Computed values

The (010) face of Al2Ga3InSb6 (space group #8) (19.7 Å film) was studied in DFT (LDA), where its calculated minimum direct energy gap equals 0.389 eV. Within DFT (LDA), Au2O3 (gold(III) oxide) (space group #43) is found to have a calculated minimum direct energy gap of 1.127 eV. ordered Sc0.5Ga0.5N (space group #59) was studied in DFT-HSE06, where its calculated minimum direct energy gap equals 2.745 eV. Within DFT-HSE06, the (100) face of AsLiMg (space group #129) (7.9 Å film) is found to have a calculated minimum direct energy gap of 0.681 eV. α-PbO2-type titanium dioxide was studied in DFT-PBEsol, where its calculated minimum direct energy gap equals 2.715 eV. In the lab, TiO2 (anatase, I41/amd) shows a smallest direct gap of 3.98 eV (experiment quoted from earlier work). The (110) surface of antifluorite Rb2Se (space group Fm-3m) (17.2 Å film) was studied in PBE0@PBE, where its calculated minimum direct energy gap equals 3.156 eV. Within DFT-HSE06, a (100) slab of GeN4SiSn (about 14 Å thick (on the ordered crystal's own axes)) (remark: doubtful: the gap is so narrow that the bands may be crossed or inverted) is found to have a calculated minimum direct energy gap of 0.130 eV. The (010) face of ordered GaP0.25As0.75 (space group #8) (4.0 Å film) was studied in HSE06@PBE, where its calculated minimum direct energy gap equals 2.468 eV. In experiments on GaP0.25As0.75 (alloy, F-43m), the band gap is 1.72 eV (film, photoluminescence). Within DFT-PBE, the (11-20) surface of AgInTe2 (space group R3m) (4.7 Å film) is found to have a calculated minimum direct energy gap of 1.484 eV. In the lab, bulk AgInTe2 (I-42d) shows a smallest direct gap of 1.12 eV (300 K, absorption). Within HSE06+D3(BJ), the (110) face of Ge2LiN3 (space group #36) (4.8 Å film) is found to have a calculated minimum direct energy gap of 3.421 eV. In experiments on bulk Ge2LiN3 (Cmc21), the band gap is 4.16 eV. Within r2SCAN+rVV10, HfPt2S6 (space group #12) is found to have a calculated minimum direct energy gap of 1.258 eV. The (001) face of Mg2O3Zn (space group #71) (4.5 Å film) was studied in DFT-HSE06, where its calculated minimum direct energy gap equals 1.754 eV. Al3Ga2InSb6 (space group #157) was studied in DFT-PBE, where its calculated minimum direct energy gap equals 0.195 eV. beta-tin nitride (space group #176) was studied in DFT-HSE06, where its calculated minimum direct energy gap equals 1.428 eV. Measurements on Sn3N4 (γ, spinel, Fd-3m) find a band gap of 1.55 eV. Within HSE06@PBE, the (11-20) face of CsLiS (space group #194) (6.4 Å film) is found to have a calculated minimum direct energy gap of 2.790 eV. Within PBE0@PBE, the (11-20) face of ordered Ga0.5Al0.5BN2 (space group #156) (7.2 Å film) is found to have a calculated minimum direct energy gap of 4.062 eV. Within PBE+D3(BJ), the (11-20) surface of HgZn3S4 (space group P3m1) (5.8 Å film) is found to have a calculated minimum direct energy gap of 2.178 eV. Within HSE06@PBE, the (001) face of reidite (zirconium silicate) (space group #88) (10.5 Å film) is found to have a calculated minimum direct energy gap of 6.370 eV. Within rev-vdW-DF2, wurtzite Si0.5Ge0.5 (space group #186) is found to have a calculated minimum direct energy gap of 0.454 eV. Within DFT (LDA), a 2D slab of BrIPb (space group #156) (1 layer) is found to have a calculated minimum direct energy gap of 2.952 eV. Within HSE06@PBE, the (11-20) face of rhombohedral perovskite AlBiO3 (8.1 Å film) is found to have a calculated minimum direct energy gap of 4.072 eV. Within DFT-PBEsol, the (100) face of TlGaSe2 (thallium gallium diselenide) (space group #140) (15.6 Å film) is found to have a calculated minimum direct energy gap of 0.421 eV. Within HSE06@PBE, a 2D slab of ordered Sb2S1.5Se1.5 (space group #26) (1 layer) is found to have a calculated minimum direct energy gap of 1.743 eV. Experimentally, Sb2S1.5Se1.5 (alloy, Pnma) has a band gap of 1.33 eV (nanostructure, optical absorption). A 2D slab of ordered In0.5Ga0.5Te (space group #186) (2 layers) was studied in optB86b-vdW, where its calculated minimum direct energy gap equals 0.918 eV.